Calculated properties

C₃NbWZr [P3m1]; PBEsol; formation energy per atom -0.52 eV per atom
Se [Pbam]; PBEsol+D3(BJ) (remark: doubtful: it relaxed to a cell whose proportions differ from the given one's by over 8%); N(E) within ~0.2 eV of EF 0.464 states/eV per atom; Fermi velocity averaged over the Fermi surface 11.88 10⁵ m/s; relative energy vs. the C2/m polymorph 3.11 meV/atom
SiC [P3m1]; GFN1-xTB (tight binding) (remark: doubtful: it relaxed to a cell whose proportions differ from the given one's by over 8%); volume 11.8 A^3/atom; vs experimental value: SiC (R3m): volume = 10.36 Å³/atom (diffraction)
Fe₆O₁₆SeSr₄ [Fmm2]; PBE+U; magnetic moment 0.00 μB per atom
Pb3Sn3S5Se [Cm]; LDA; volume 24.3 A^3/atom
CHfMoN [I4̄m2]; rev-vdW-DF2 (remark: doubtful: it includes the strain energy of another functional's geometry); formation energy per atom -0.88 eV per atom
Mo₃Te₈W [Pmm2], -1% uniaxial strain along [100]; HSE06@PBE; computed Eg^dir 1.255 eV
BrCl₂Tl₃ [P6̄m2]; PBE; unit-cell parameter a 4.521 Å; lattice parameter c 12.15 Å; crystal density 5.899 g/cm³; mean NN distance 3.285 Å
Fe₂PbRu [Fm3̄m], on the lattice of Fe2RuGa; PBEsol; magnetic moment 1.09 μB per atom
Cd₂SeTe [P3m1]; PBE+D3+U; computed Eg^dir 0.218 eV
Ga₂InN₅Sc₂ [R3̄m]; PBEsol; crystal density 6.379 g/cm³; mean NN distance 2.194 Å; unit-cell parameter a 3.145 Å; lattice parameter c 37.76 Å; avg. NN distance at the Ga site (6 neighbors) 2.171 Å
PrYAl4 [F-43m], -2% biaxial strain in the (001) plane; MACE-MPA-0 (machine-learned potential); ΔE vs. the undeformed cell 8.320 meV/atom; mean biaxial stress (tension positive) -3.300 GPa
iron (Fe) [Im3̄m], spins alternating (001) planes; LDA; volume 9.8 A^3/atom; vs experimental value: Fe (Im-3m): volume = 11.77 Å³/atom (300 K, diffraction)
CrPTi [P6̄2m]; r2SCAN; computed band gap 0.00 eV
vacancy-ordered double perovskite cesium hexachlorostannate, +1.2% biaxial strain in the (001) plane; PBEsol; volume 31.3 A^3/atom; vs experimental value: unstrained Cs2SnCl6 (Fm-3m): volume = 30.78 Å³/atom (diffraction)
YB3O6 [Ibam], +1.2% biaxial strain in the (100) plane; r2SCAN; longest B–neighbour distance in the first coordination sphere 1.466 Å; (100) out-of-plane strain -0.804 %
GaInN₂ [P3m1], +2% biaxial strain in the (10-10) plane; PBEsol; lattice parameter c 5.610 Å; crystal density 6.428 g/cm³; mean NN distance 2.007 Å; shortest bond length from N to its first coordination sphere 1.944 Å; longest N–neighbour distance in the first coordination sphere 2.200 Å; (101̄0) out-of-plane strain -1.519 %
Nb6AlAs [Pm-3]; PET-OMAD-S (machine-learned potential); B0 150 GPa
Nb₄SSe₇ [P3m1], -2% biaxial strain in the (0001) plane; rev-vdW-DF2 (remark: doubtful); N(E) within ~0.4 eV of EF 0.683 states/eV per atom
BiCdPSn [R3m]; PBEsol; minimum optical phonon frequency ω_min at the Γ point (imaginary modes negative) 35.20 cm^-1
C₃NbTa₂ [Ima2], on the lattice of Ta2NbN3; WC; N(E) within ~0.4 eV of EF 0.577 states/eV per atom
O₆Pb₂RuTa [P4/mmm], -1% uniaxial strain along [001]; MACE-MPA-0 (machine-learned potential); ΔE vs. the undeformed cell 0.755 meV/atom; axial stress under uniaxial loading (tensile positive) -1.819 GPa
Ge₂LaNbO₆ [Amm2]; r2SCAN (remark: doubtful); orientationally averaged effective hole mass (harmonic average) 1.270 m₀
luzonite-type As₄GaIn₃ [P4̄3m]; CHGNet 0.3.0 (machine-learned potential); volume 28.0 A^3/atom